First-principles data

revTPSS gives InGaO₃ (Pm-3m) a volume of 11.0 Å³ per atom. Experiment gives InGaO3 (P63/mmc) a volume of 11.42 Å³/atom (diffraction). PET-OMat-S (machine-learned potential) predicts that CsYGa₄H₄ (P2/m) has a volume of 16.8 Å³ per atom. DFT (LDA) gives WRu (P-6m2) a volume of 14.3 Å³ per atom. rSCAN gives GaAl₃Sb₂As₂ (R3m) a volume of 26.1 Å³ per atom.